WC gives orthorhombic SbB₇N₈ (Pmm2, No. 25) a N(E) within ~0.4 eV of EF of 0.155 states/eV per atom. DFT-LDA predicts that tetragonal La₅Si₃ (I4/mcm, No. 140) has a N(E) within ~0.4 eV of EF of 0.910 states/eV per atom. vdW-DF-C09 predicts that trigonal Ti₂SSe₃ (P-3m1, No. 164) (P-3m1 ordering, 12% unlike pairs) has a N(E) within ~0.4 eV of EF of 0.301 states/eV per atom and an energy per atom referenced to the P3m1 atomic arrangement of 0.383 meV/atom. GGA-PBE gives beta-copper monoselenide a N(E) within ~0.4 eV of EF of 0.358 states/eV per atom. DFT-LDA gives Co3NiSi8 (Pmmm) a N(E) within ~0.4 eV of EF of 0.266 states/eV per atom. WC gives tetragonal CrAu₄ (I4/m, No. 87) (spin-paired calculation) (remark: doubtful) a N(E) within ~0.4 eV of EF of 1.489 states/eV per atom. GFN1-xTB (tight binding) gives trigonal W₂MoReS₈ (P3m1, No. 156) ((11-20) in-plane biaxial strain of +1.6%) (remark: doubtful: it relaxed to a cell whose proportions differ from the given one's by over 8%) a N(E) within ~0.4 eV of EF of 0.209 states/eV per atom, an elastic strain energy of 2.834 meV/atom and a mean in-plane normal stress in the tension-positive convention of 1.612 GPa. GGA-PBEsol predicts that Ba3ZrTi2Se9 (P4mm) (+1.2% biaxial strain in the (100) plane) has a N(E) within ~0.4 eV of EF of 0.256 states/eV per atom, an elastic strain energy of 1.649 meV/atom and a mean in-plane normal stress in the tension-positive convention of 0.727 GPa. DFT-LDA gives monoclinic HfZr₂N₃ (C2/m, No. 12) (Immm ordering) a N(E) within ~0.4 eV of EF of 0.313 states/eV per atom. r2SCAN meta-GGA gives Nb2MoO6 (P42/mnm) (-1.5% uniaxial strain along [001]) a N(E) within ~0.4 eV of EF of 0.358 states/eV per atom, an elastic strain energy of 2.486 meV/atom and a uniaxial stress (+ tensile, − compressive) of -4.656 GPa. Experimentally, unstrained VMoO5 (P4/n) has an ordered moment of 0.41 μB (for V, 2 K, neutron powder diffraction). rev-vdW-DF2 gives tetragonal vanadyl molybdate (P4/n, No. 85) ((001) in-plane biaxial strain of -2.4%) a N(E) within ~0.4 eV of EF of 0.169 states/eV per atom, a spin polarization P close to the Fermi level of 33.01 %, a maximum spin magnetic moment on a single atom of 0.758 μB, an elastic strain energy of 4.442 meV/atom and a mean in-plane normal stress in the tension-positive convention of -1.966 GPa. GGA-PBE gives monoclinic TaSi₅C₆ (Pm, No. 6) a N(E) within ~0.4 eV of EF of 0.207 states/eV per atom.